Computed values

r2SCAN meta-GGA gives α-V₂Zn₂O₇ a bulk modulus of 62 GPa. Measurements on it find a bulk modulus of 58 GPa (powder, synchrotron XRD under pressure).
r2SCAN meta-GGA predicts that the Rh-Ir compound Rh₅Ir [#12] has a bulk modulus of 299 GPa.
r2SCAN+rVV10 gives In₂Ba₄Te₂Se₅ [#127] a bulk modulus of 34 GPa.
r2SCAN meta-GGA predicts that Sc4Pd7Ga6 [Im-3m] has a bulk modulus of 128 GPa.
r2SCAN meta-GGA predicts that La₂GaAl₂Si (lanthanum gallium aluminum silicide) [#187] has a bulk modulus of 75 GPa.
r2SCAN meta-GGA predicts that the Mg-Ni-Cu-In compound MgNiCuIn [#216] has a bulk modulus of 108 GPa.
r2SCAN+rVV10 gives C₉H₆Cu₃O₉ [#11] a bulk modulus of 40 GPa.
r2SCAN+rVV10 gives C₁₂H₂₆Cl₂N₂O₂ [#2] a bulk modulus of 16 GPa.
r2SCAN meta-GGA predicts that CaPt₃B (calcium platinum boride) [#187] has a bulk modulus of 180 GPa.
r2SCAN meta-GGA gives V2InC [P63/mmc] a bulk modulus of 166 GPa.
r2SCAN meta-GGA gives Sr₂Au₄GaGe₃ (strontium gold gallium germanide) [#115] a bulk modulus of 80 GPa.
r2SCAN meta-GGA gives Y₂In₃Si₂ (yttrium indium silicide) [#12] a bulk modulus of 72 GPa.
r2SCAN meta-GGA gives the Mo-Ru-Pd compound Mo₂RuPd [#139] a bulk modulus of 278 GPa.
r2SCAN meta-GGA predicts that the Mn-Co-Ga compound MnCo₄Ga₅ [#123] has a bulk modulus of 153 GPa.
r2SCAN meta-GGA predicts that the V-Cr-Ir compound V₅Cr₄Ir [#123] has a bulk modulus of 150 GPa.
r2SCAN meta-GGA gives Zr4AuAs [P4/mcc] a bulk modulus of 129 GPa.
r2SCAN meta-GGA predicts that La₂SrGeN₄ [#63] has a bulk modulus of 108 GPa.
r2SCAN meta-GGA predicts that Y₂ZnS₄ (yttrium zinc sulfide) [#62] has a bulk modulus of 70 GPa.
r2SCAN+rVV10 gives AlSe (aluminum selenide) [#194] a bulk modulus of 31 GPa.
r2SCAN meta-GGA predicts that the La-Ru-Zn compound La₂Ru₂Zn₁₅ [#166] has a bulk modulus of 98 GPa.
r2SCAN meta-GGA predicts that Ni9ZnSn2 [P4/mmm] has a bulk modulus of 188 GPa.
r2SCAN meta-GGA gives W₂NiB₂ (tungsten nickel boride) [#71] a bulk modulus of 347 GPa.
r2SCAN meta-GGA gives Zr15N16 [P-1] a bulk modulus of 247 GPa.
r2SCAN meta-GGA gives YMg2Au [Cmcm] a bulk modulus of 65 GPa.